Computed values

[LDA] ordered Mg0.5Cd0.25Zn0.25O (space group P-4m2, #115), +3% (001) biaxial strain: computed bandgap energy = 1.42 eV
[LC-ωPBE] SnSb2Te4 (space group R-3m), -1% uniaxial strain along [1-100]: computed bandgap energy = 3.49 eV
[HSE06] MgCu2HfTe4 (space group I-42m), -3% biaxial strain in the (001) plane, other dimensions held: computed bandgap energy = 1.70 eV
[LDA] Sn2Ge2S3Se (space group Cm), -2% biaxial strain in the (001) plane: computed bandgap energy = 0.00 eV
[LDA] VZrHf2N4 (space group Pmm2, #25), constrained to the Hf2ZrTaN4 lattice: computed bandgap energy = 0.00 eV
[HISS+SOC] RuLuNaH6 (space group F-43m, #216), strained +2.25% in shear between [110] and [001]: computed bandgap energy = 4.67 eV
[LDA] SnNi3N (space group Pm-3m, #221), -1.5% (111) biaxial strain: computed bandgap energy = 0.00 eV
[HSE06] Hf2ZnN (space group P63/mmc): computed bandgap energy = 0.00 eV
[rVV10] ordered Ti0.8Zr0.2SSe (space group P3m1, #156), constrained to the Hf4ZrS5Se5 lattice: computed bandgap energy = 0.00 eV
[r²SCAN] PbK2I4 (space group C2/m, #12), constrained to the Rb2PbI4 lattice: computed bandgap energy = 2.79 eV
[r²SCAN] MoW4Nb (space group C2/m, #12), uniaxially strained by +1.5% along [010]: computed bandgap energy = 0.00 eV
[r²SCAN] Ti2Co3Al (space group P4/mmm): computed bandgap energy = 0.00 eV
[HSE06] orthorhombic SnS (space group Pnma, #62), uniaxially strained by -0.75% along [010]: computed bandgap energy = 1.30 eV; vs observed: unstrained SnS (herzenbergite, Pnma): band gap 1.1 eV (indirect)
[HISS+SOC] GeSe (space group Cmcm, #63) (remark: doubtful): computed bandgap energy = 0.24 eV; vs observed: GeSe (Pnma): band gap 1.13 eV (single crystal, room-temperature absorption)
[MS1] AgLiSe (space group Pmn2_1, #31): computed bandgap energy = 0.98 eV
[vdW-DF-cx] RhLaP (space group I4_1md, #109): computed bandgap energy = 0.00 eV; vs observed: band gap 0 eV (a metal, no gap)
[MS2] PtTi2 (space group I4/mmm, #139): computed bandgap energy = 0.00 eV
[HSE06] ScBa2AsS2O4 (space group I4/mmm, #139): computed bandgap energy = 2.16 eV
[r2SCAN+SOC] AcK2SbS4 (space group P2/m, #10): computed bandgap energy = 1.65 eV
[PBEsol+DMFT] Sn3NiBa (space group I4mm, #107), -2% (001) biaxial strain: computed bandgap energy = 0.00 eV
[HSEsol] Al3Pt4Ti (space group P4/mmm, #123): computed bandgap energy = 0.00 eV
[PBEsol+DMFT] PdWHf2 (space group P4/mmm, #123), uniaxially strained by +1.5% along [110]: computed bandgap energy = 0.00 eV
[HSEsol] InZnSc2 (space group Fm-3m, #225), constrained to the Sc2ZnAl lattice: computed bandgap energy = 0.00 eV
[HSE06] AlTaHfC (space group P-6m2, #187), constrained to the TiTaAlC lattice: computed bandgap energy = 0.00 eV